We ran SevenNet-0 (machine-learned potential) on CoPd5 (P-62m) (remark: without LO-TO splitting) and found that its highest phonon wavenumber at q = 0 (without LO–TO splitting) is 186 cm⁻¹.

We ran hybrid DFT (HSE06) on tetragonal As2 Ca1 Cu2 (I4/mmm) and found that its computed band-gap energy is 0.0 eV.

We ran DFT-PBEsol on tetragonal Ba1 Li2 O4 Ti1 (I-42m) and found that its reciprocal of the direction-averaged inverse hole effective mass is 1.279 m_e, its polycrystalline shear modulus in the Voigt-Reuss-Hill approximation is 32.73 GPa, its isotropic Young's modulus in the Voigt–Reuss–Hill (VRH) scheme is 86.49 GPa, its C11 is 141.6 GPa and its C12 is 64.14 GPa.

We ran r2SCAN+D3(BJ) on Mg2PbS3 (P-3m1) and found that its average volume per atom is 20 Å^3/atom.

We ran DFT (r2SCAN) on hexagonal Al2 Pt4 Sc1 Y1 (P-6m2) and found that its enthalpy of formation is -1.3 eV per atom.

We ran PET-OMat-S (machine-learned potential) on tetragonal Ba2 Ca1 Cu1 Sr1 (P4/mmm) and found that its C44 is 9.94 GPa, its polycrystalline Poisson's ratio ν (Hill average) is 0.248, its longitudinal wave velocity of the polycrystalline aggregate is 2.731 km s⁻¹, its isotropic aggregate VS is 1.582 km s⁻¹ and its θD^el is 143.9 K.

When tetragonal Ru1 Ta3 (P4/mmm) is calculated with DFT-PBEsol, the average volume per atom is 17 Å^3/atom.

When TiTaMg2 (P4/mmm) is calculated with PBEsol+SOC, the net spin moment is 0.2 Bohr magnetons per atom.

Experiment gives Al2 In3 P5 (alloy, P63mc) a band gap of 2.23 eV (nanostructure, 300 K, photoluminescence). When tetragonal Al2 In3 P5 (I-4m2) is calculated with TASK, the computed band-gap energy is 2.2 eV.

When hexagonal Ag1 Ba2 Li1 P2 (P-6m2) is calculated with vdW-DF-cx, the enthalpy of formation is -0.9 eV per atom.

Measurements on unstrained Sn (I41/amd) find a volume of 27.05 Å³/atom (diffraction). When β-Sn (I41/amd) ([001] axis strained uniaxially by +1%) is calculated with DFT (LDA), the average volume per atom is 26 Å^3/atom.

We ran vdW-DF2 on orthorhombic Ca1 Sc1 Zn4 (Pmmm) ((001)-plane biaxial strain: +2%) and found that its average volume per atom is 21 Å^3/atom.

When Na2Be2PAs (P-6m2) is calculated with DFT-PBEsol, the computed band-gap energy is 1.1 eV.

When orthorhombic Ga1 Na1 Se1 Te1 (I212121) is calculated with DFT-PBEsol (remark: without LO-TO splitting), the highest phonon wavenumber at q = 0 (without LO–TO splitting) is 243 cm⁻¹.

When monoclinic Cd2 Ge1 O4 (C2/m) (constrained to the Cd2HfO4 lattice) is calculated with DFT-PBEsol (remark: without LO-TO splitting), the highest phonon wavenumber at q = 0 (without LO–TO splitting) is 614 cm⁻¹.

When monoclinic Br1 Cl2 Tl1 (Cm) (3 GPa) is calculated with r2SCAN+D3(BJ), the frequency of the lowest Γ-point optical mode (negative values denote imaginary frequencies) is 34.31 cm⁻¹.

When Cs4Br3I (Cmmm) is calculated with PET-MAD-S 1.6 (machine-learned potential), the enthalpy of formation is -2.1 eV per atom.

When hexagonal Os1 Sn1 Zr1 (P-62m) is calculated with DFT (r2SCAN), the enthalpy of formation is -0.3 eV per atom.

We ran DFT (LDA) on tetragonal C1 Ga1 Sc2 Ti1 (P4/mmm) and found that its average volume per atom is 16 Å^3/atom.

We ran DFT (r2SCAN) on trigonal C4 Si1 Ta2 V1 (P3m1) (constrained to the Ta2NbSiC4 lattice) and found that its average distance from each atom to its closest neighbor is 2.004 Å and its mean distance between the vanadium site and the 4 closest atoms is 2.015 Å.

When trigonal C5 Si3 Ti1 W1 (P3m1) ([11-20] axis strained uniaxially by -2.4%) is calculated with SevenNet-l3i5 (machine-learned potential), the average volume per atom is 11 Å^3/atom.

When orthorhombic Mo2 Nb1 Ta3 W6 (Immm) is calculated with DFT (r2SCAN), the average bond length from Nb to its 8 closest atoms is 2.772 Å.

We ran DFT-PBEsol on monoclinic Cs1 F6 In1 Zr1 (C2) and found that its average volume per atom is 24 Å^3/atom.

When Sc2In3YN6 (C2/m) is calculated with PET-OMAD-S (machine-learned potential), the enthalpy of formation is -0.9 eV per atom.